Computed values

We ran PET-OMat-S (machine-learned potential) on Fe₂Co₇Pt intermetallic (space group No. 156) and found that its E_form is 0.1 eV/atom.
When Co3NiSi8 (space group Cmmm) (+4.5% uniaxial strain along [100]) is calculated with PET-MAD-S 1.6 (machine-learned potential), the cell volume per atom is 13 Å³ per atom.
We ran DFT-PBEsol on RhCuAl (space group P3m1) (at 9 GPa) and found that its DOS near EF (about ±0.2 eV) is 0.431 states/eV per atom and its ⟨vF⟩ is 5.746 10⁵ m/s.
When HgZnSSe (space group No. 25) (on the lattice of CdZnSSe) is calculated with DFT-PBE, the modulus of rigidity (Hill average) is 20.11 GPa, the polycrystalline Young's modulus (Hill) is 54.10 GPa, the isotropic Poisson ratio (VRH) is 0.345, the polycrystalline longitudinal sound velocity is 3.662 km/s, the shear sound speed (polycrystalline) is 1.782 km/s and the Debye temperature from elastic constants is 204.7 K.
We ran rev-vdW-DF2 on MoSeTe (space group No. 6) and found that its cell volume per atom is 23 Å³ per atom.
When EuDy2S4 (space group Pnma) is calculated with PBE+U, the unit cell dimension a is 11.99 Å, the b-axis lattice constant is 3.990 Å and the unit cell dimension c is 14.34 Å.
When face-centered cubic Ti (+1.6% uniaxial strain along [110]) is calculated with GFN1-xTB (tight binding), the cell volume per atom is 18 Å³ per atom. In the lab, unstrained Ti (P63/mmc) shows a volume of 17.66 Å³/atom (diffraction).
We ran DFT-PBEsol on cobalt nickel oxide (CoNi₅O₆) (space group No. 164) (+1.2% biaxial strain in the (0001) plane) and found that its cell volume per atom is 9 Å³ per atom.
We ran DFT-PBEsol on Ta₃Sn intermetallic (space group No. 223) and found that its cell volume per atom is 18 Å³ per atom. Experiment gives it a volume of 18.36 Å³/atom (diffraction).
When ScInAlN3 (space group P3m1) (P3m1 order with 25% unlike pairs) is calculated with PET-OMAD-S (machine-learned potential), the shear sound speed (polycrystalline) is 4.557 km/s and the Debye temperature from elastic constants is 684.0 K.
We ran DFT (LDA) on MnFeNi₆ intermetallic (space group No. 123) (on the lattice of MnFePd6) and found that its DOS near EF (about ±0.2 eV) is 0.972 states/eV per atom, its spin polarisation near the Fermi level is -56.24 % and its maximum local spin moment is 3.595 μB.
When ZrNb2MoN4 (space group P-3m1) (-1% biaxial strain in the (11-20) plane) is calculated with PET-OMAD-S (machine-learned potential), the cell volume per atom is 11 Å³ per atom.